DFT results

Formula & Symmetry & Theory & Remark & Result & expt. \\
\hline
orthorhombic zinc germanium dinitride & Pna2₁ & r2SCAN+rVV10 & - & formation energy -0.40 eV/atom & - \\
rubidium chlorate (RbClO₃) & R3m & B3LYP & the highest of several in any direction & LO phonon at Γ 1012 cm⁻¹ & - \\
ScAu & Pm-3m & r2SCANh & - & formation energy -0.86 eV/atom & formation enthalpy -0.789 eV/atom \\
zinc orthogermanate (Zn₂GeO₄) & R-3 & vdW-DF2 & - & lattice constant a 14.667 Å; lattice constant c 9.823 Å & a = 14.19, c = 9.46 Å (R-3) \\
rock-salt KBr & Fm-3m & vdW-DF3-opt2 & - & bulk modulus 17 GPa & bulk modulus 14.8 GPa \\
K & Im-3m & HSE06 hybrid DFT & - & bulk modulus 4 GPa & bulk modulus 3.2 GPa (experimental value quoted from Kittel's table) \\
CsLu₇Se₁₁ & Cmce & r2SCANh & - & lattice constant a 15.989 Å; lattice constant b 13.896 Å; lattice constant c 19.572 Å & a = 15.849, b = 13.858, c = 19.509 Å (293 K, diffraction, on the paper's own axes) \\
Cs2HgSe2 & Pbam & BEEF-vdW & - & volume 45.1 Å³/atom & volume 39.83 Å³/atom (100 K, diffraction) \\
α-sodium tetrathioantimonate & - & HSE06, corrected for spin-orbit coupling & - & calculated least direct gap 3.16 eV & - \\
Sc₂Al & P6₃/mmc & GGA-PBEsol & - & net magnetic moment 0.00 μB/atom & - \\
stannite-type copper cobalt tin sulphide & - & r2SCAN+D4 & - & calculated band gap 0.68 eV & - \\
Zr₅Pb₃ & P6₃/mcm & optB88-vdW & - & volume 23.7 Å³/atom & volume 23.04 Å³/atom (diffraction) \\